Calculated properties

Task: estimate the r²SCAN result for greenockite (cadmium sulphide).
Answer: average κ_L at 300 K 14.74 W m-1 K-1, lattice contribution to the thermal conductivity normal to the c axis at 300 K 14.59 W m-1 K-1, c-axis phonon thermal conductivity κ_ph at T = 300 K 15.02 W m-1 K-1 and mean κ_lat of the monoisotopic crystal at T = 300 K 15.52 W m-1 K-1
In experiments on CdS (P63mc), the thermal conductivity is 0.2 W/(cm K) (300 K), the thermal conductivity is 14 W/(m K) (greenockite, in the basal plane) and the thermal conductivity is 20 W/(m K) (along c, 300 K).

Q: What does PET-MAD-S 1.6 (machine-learned potential) give for barium triselenide (space group P-421m) (pressure: 1 GPa)?
A: The average κ_L at 300 K is 1.141 W m-1 K-1, the lattice contribution to the thermal conductivity normal to the c axis at 300 K is 1.142 W m-1 K-1, the c-axis phonon thermal conductivity κ_ph at T = 300 K is 1.137 W m-1 K-1 and the mean κ_lat of the monoisotopic crystal at T = 300 K is 1.147 W m-1 K-1.
Measurements on BaSe3 (P-421m) at ambient pressure find a thermal conductivity of 1.07 W/(m K) (polycrystal, 295 K, total thermal conductivity of a semiconductor).

Task: estimate the PET-MAD-S 1.6 (machine-learned potential) result for NaTlS2 (space group R3m).
Answer: average κ_L at 300 K 1.472 W m-1 K-1, lattice contribution to the thermal conductivity normal to the c axis at 300 K 1.618 W m-1 K-1, c-axis phonon thermal conductivity κ_ph at T = 300 K 1.181 W m-1 K-1 and mean κ_lat of the monoisotopic crystal at T = 300 K 1.473 W m-1 K-1

Task: estimate the PET-OMAD-S+D3(BJ) (machine-learned potential) result for NiAs-type MgSe (space group P63/mmc) (+1.5% biaxial strain in the (0001) plane).
Answer: average κ_L at 300 K 5.347 W m-1 K-1, lattice contribution to the thermal conductivity normal to the c axis at 300 K 4.705 W m-1 K-1, c-axis phonon thermal conductivity κ_ph at T = 300 K 6.630 W m-1 K-1 and mean κ_lat of the monoisotopic crystal at T = 300 K 5.508 W m-1 K-1

Q: What does PET-MAD-S 1.6 (machine-learned potential) give for ordered Ba0.25Sr0.75O (space group Pm-3m) (pressure: 6 GPa)?
A: The average κ_L at 300 K is 6.543 W m-1 K-1 and the mean κ_lat of the monoisotopic crystal at T = 300 K is 6.561 W m-1 K-1.

Q: What does rVV10 give for CdI2-type hafnium diselenide?
A: The average κ_L at 300 K is 6.261 W m-1 K-1, the lattice contribution to the thermal conductivity normal to the c axis at 300 K is 8.395 W m-1 K-1, the c-axis phonon thermal conductivity κ_ph at T = 300 K is 1.994 W m-1 K-1 and the mean κ_lat of the monoisotopic crystal at T = 300 K is 6.312 W m-1 K-1.

Task: estimate the PET-OMAD-S (machine-learned potential) result for β-Ga2O3 (space group C2/m).
Answer: average κ_L at 300 K 15.74 W m-1 K-1 and mean κ_lat of the monoisotopic crystal at T = 300 K 15.90 W m-1 K-1
In experiments on it, the thermal conductivity is 21 W/(m K) (β).

Task: estimate the PET-OMat-S (machine-learned potential) result for ordered Ga0.5Al0.5N (space group R3m) (biaxially strained by +2% in the (0001) plane).
Answer: average κ_L at 300 K 95.60 W m-1 K-1, lattice contribution to the thermal conductivity normal to the c axis at 300 K 105.0 W m-1 K-1, c-axis phonon thermal conductivity κ_ph at T = 300 K 76.90 W m-1 K-1 and mean κ_lat of the monoisotopic crystal at T = 300 K 100.8 W m-1 K-1

Task: estimate the r²SCAN result for wurtzite CdSe (space group P63mc).
Answer: average κ_L at 300 K 8.244 W m-1 K-1, lattice contribution to the thermal conductivity normal to the c axis at 300 K 8.128 W m-1 K-1, c-axis phonon thermal conductivity κ_ph at T = 300 K 8.475 W m-1 K-1 and mean κ_lat of the monoisotopic crystal at T = 300 K 8.463 W m-1 K-1
In the lab, CdSe (P63mc) shows a thermal conductivity of 9 W/(m K) (295 K), a thermal conductivity of 6.2 W/(m K) (hexagonal, point group 6mm, single crystal, in the basal plane, 293 K) and a thermal conductivity of 6.9 W/(m K) (hexagonal, single crystal, along c).

Q: What does PET-OMat-S (machine-learned potential) give for GaAl2N3 (space group I4/mmm)?
A: The average κ_L at 300 K is 20.28 W m-1 K-1, the lattice contribution to the thermal conductivity normal to the c axis at 300 K is 22.35 W m-1 K-1, the c-axis phonon thermal conductivity κ_ph at T = 300 K is 16.14 W m-1 K-1 and the mean κ_lat of the monoisotopic crystal at T = 300 K is 20.40 W m-1 K-1.

Q: What does PET-OMat-S (machine-learned potential) give for tetragonal zircon BVO?
A: The average κ_L at 300 K is 1.897 W m-1 K-1, the lattice contribution to the thermal conductivity normal to the c axis at 300 K is 1.475 W m-1 K-1, the c-axis phonon thermal conductivity κ_ph at T = 300 K is 2.740 W m-1 K-1 and the mean κ_lat of the monoisotopic crystal at T = 300 K is 1.898 W m-1 K-1.
As measured, BiVO4 (C2/c) has a thermal conductivity of 1.74 W/(m K) (polycrystal, 96% dense, 295 K, laser flash diffusivity with DSC heat capacity).

Task: estimate the PET-OMAD-S (machine-learned potential) result for barium orthogermanate (space group I4/mmm).
Answer: average κ_L at 300 K 5.290 W m-1 K-1, lattice contribution to the thermal conductivity normal to the c axis at 300 K 6.196 W m-1 K-1, c-axis phonon thermal conductivity κ_ph at T = 300 K 3.477 W m-1 K-1 and mean κ_lat of the monoisotopic crystal at T = 300 K 5.307 W m-1 K-1

Q: What does PET-OMat-S (machine-learned potential) give for Ga3PSb2 (space group I-4m2) (pressure: 1.5 GPa)?
A: The average κ_L at 300 K is 14.79 W m-1 K-1, the lattice contribution to the thermal conductivity normal to the c axis at 300 K is 16.16 W m-1 K-1 and the mean κ_lat of the monoisotopic crystal at T = 300 K is 15.06 W m-1 K-1.

Task: estimate the r²SCAN result for Mg6ZnO7 (space group I4/mmm) (biaxially strained by +0.8% in the (110) plane).
Answer: average κ_L at 300 K 20.84 W m-1 K-1, lattice contribution to the thermal conductivity normal to the c axis at 300 K 24.57 W m-1 K-1 and mean κ_lat of the monoisotopic crystal at T = 300 K 21.91 W m-1 K-1

Q: What does r²SCAN give for AgIn2SbS2 (space group I-4m2)?
A: The average κ_L at 300 K is 1.460 W m-1 K-1, the lattice contribution to the thermal conductivity normal to the c axis at 300 K is 1.827 W m-1 K-1 and the mean κ_lat of the monoisotopic crystal at T = 300 K is 1.463 W m-1 K-1.

Q: What does PET-OMAD-S (machine-learned potential) give for ordered Sc0.5In0.5N (space group Pmmn) (pressure: 4 GPa)?
A: The average κ_L at 300 K is 12.42 W m-1 K-1 and the mean κ_lat of the monoisotopic crystal at T = 300 K is 12.43 W m-1 K-1.

Task: estimate the r²SCAN result for MgZnGa4O8 (space group F-43m).
Answer: average κ_L at 300 K 22.84 W m-1 K-1 and mean κ_lat of the monoisotopic crystal at T = 300 K 23.17 W m-1 K-1
When Zn0.5Mg0.5Ga2O4 (alloy, spinel, Fd-3m) is measured, the thermal conductivity is 10.34 W/(m K) (single crystal, 298 K).

Task: estimate the r²SCAN result for NaLiTa2S4 (space group P-3m1).
Answer: average κ_L at 300 K 13.15 W m-1 K-1, lattice contribution to the thermal conductivity normal to the c axis at 300 K 18.42 W m-1 K-1, c-axis phonon thermal conductivity κ_ph at T = 300 K 2.595 W m-1 K-1 and mean κ_lat of the monoisotopic crystal at T = 300 K 13.21 W m-1 K-1

Q: What does PET-OMat-S+D3(BJ) (machine-learned potential) give for LuCuSSe (space group P3m1)?
A: The average κ_L at 300 K is 4.851 W m-1 K-1, the lattice contribution to the thermal conductivity normal to the c axis at 300 K is 5.454 W m-1 K-1, the c-axis phonon thermal conductivity κ_ph at T = 300 K is 3.645 W m-1 K-1 and the mean κ_lat of the monoisotopic crystal at T = 300 K is 4.880 W m-1 K-1.

Q: What does GGA-PBEsol give for zinc-blende InSb (space group F-43m)?
A: The average κ_L at 300 K is 13.89 W m-1 K-1 and the mean κ_lat of the monoisotopic crystal at T = 300 K is 13.97 W m-1 K-1.
Experimentally, it has a thermal conductivity of 18 W/(m K) (1e+17 carriers per cm³, 273 K, n-type).

Task: estimate the PET-OMAD-S (machine-learned potential) result for ordered Mg0.75Zn0.25O (space group P-43m) (pressure: 8 GPa).
Answer: average κ_L at 300 K 36.91 W m-1 K-1 and mean κ_lat of the monoisotopic crystal at T = 300 K 39.78 W m-1 K-1

Task: estimate the r²SCAN result for zinc-blende BeSe (space group F-43m).
Answer: average κ_L at 300 K 102.0 W m-1 K-1 and mean κ_lat of the monoisotopic crystal at T = 300 K 248.2 W m-1 K-1

Task: estimate the r²SCAN result for YInCu2O4 (space group R-3m) ((1,1) superlattice).
Answer: average κ_L at 300 K 13.03 W m-1 K-1, lattice contribution to the thermal conductivity normal to the c axis at 300 K 13.02 W m-1 K-1, c-axis phonon thermal conductivity κ_ph at T = 300 K 13.03 W m-1 K-1 and mean κ_lat of the monoisotopic crystal at T = 300 K 13.18 W m-1 K-1

Q: What does PET-OMat-S (machine-learned potential) give for Zn2SeS (space group P-4m2) (1 + 1 superlattice)?
A: The average κ_L at 300 K is 15.76 W m-1 K-1, the lattice contribution to the thermal conductivity normal to the c axis at 300 K is 16.31 W m-1 K-1, the c-axis phonon thermal conductivity κ_ph at T = 300 K is 14.66 W m-1 K-1 and the mean κ_lat of the monoisotopic crystal at T = 300 K is 16.48 W m-1 K-1.

Q: What does r²SCAN give for zinc diphosphide (space group I4122)?
A: The average κ_L at 300 K is 7.625 W m-1 K-1, the lattice contribution to the thermal conductivity normal to the c axis at 300 K is 6.481 W m-1 K-1, the c-axis phonon thermal conductivity κ_ph at T = 300 K is 9.912 W m-1 K-1 and the mean κ_lat of the monoisotopic crystal at T = 300 K is 7.804 W m-1 K-1.
When ZnP2 (P41212) is measured, the thermal conductivity is 14 W/(m K) (single crystal, 300 K).

Q: What does PET-OMat-S+D3(BJ) (machine-learned potential) give for HgZn7S6Te2 (space group P3m1) (biaxially strained by +2% in the (0001) plane)?
A: The average κ_L at 300 K is 3.016 W m-1 K-1, the lattice contribution to the thermal conductivity normal to the c axis at 300 K is 3.752 W m-1 K-1, the c-axis phonon thermal conductivity κ_ph at T = 300 K is 1.545 W m-1 K-1 and the mean κ_lat of the monoisotopic crystal at T = 300 K is 3.075 W m-1 K-1.

Task: estimate the PET-OMAD-S (machine-learned potential) result for ordered Ge0.5Si0.5O2 (space group Cmmm) (pressure: 4 GPa).
Answer: average κ_L at 300 K 55.99 W m-1 K-1 and mean κ_lat of the monoisotopic crystal at T = 300 K 59.02 W m-1 K-1

Q: What does PET-MAD-S 1.6 (machine-learned potential) give for ZrRu2Si (space group Fm-3m) (pressure: 3 GPa)?
A: The average κ_L at 300 K is 22.59 W m-1 K-1 and the mean κ_lat of the monoisotopic crystal at T = 300 K is 25.65 W m-1 K-1.

Task: estimate the r²SCAN result for RbLiZnO2 (space group I-4m2).
Answer: average κ_L at 300 K 3.992 W m-1 K-1, lattice contribution to the thermal conductivity normal to the c axis at 300 K 5.274 W m-1 K-1, c-axis phonon thermal conductivity κ_ph at T = 300 K 1.427 W m-1 K-1 and mean κ_lat of the monoisotopic crystal at T = 300 K 4.048 W m-1 K-1

Q: What does PET-OMat-S+D3(BJ) (machine-learned potential) give for magnesite (MgCO3) (space group R-3c) (-4.5% uniaxial strain along [1-100])?
A: The average κ_L at 300 K is 16.72 W m-1 K-1 and the mean κ_lat of the monoisotopic crystal at T = 300 K is 17.03 W m-1 K-1.
Measurements on unstrained MgCO3 (R-3c) find a thermal conductivity of 7.32 W/(m K) (polycrystal, 99% dense, 308 K, steady state).

Q: What does PET-MAD-S 1.6 (machine-learned potential) give for alpha-AgGaO2 (space group R-3m) (-1% uniaxial strain along [0001])?
A: The average κ_L at 300 K is 23.14 W m-1 K-1, the lattice contribution to the thermal conductivity normal to the c axis at 300 K is 20.67 W m-1 K-1, the c-axis phonon thermal conductivity κ_ph at T = 300 K is 28.09 W m-1 K-1 and the mean κ_lat of the monoisotopic crystal at T = 300 K is 23.44 W m-1 K-1.

Task: estimate the rVV10 result for 1T-tin disulfide.
Answer: average κ_L at 300 K 7.772 W m-1 K-1, lattice contribution to the thermal conductivity normal to the c axis at 300 K 10.57 W m-1 K-1 and mean κ_lat of the monoisotopic crystal at T = 300 K 7.899 W m-1 K-1
Experimentally, SnS2 (P-3m1) has a thermal conductivity of 3.45 W/(m K) (nanostructure, 16 nm, in the basal plane, 295 K, microfabricated thermoelectric measurement platform).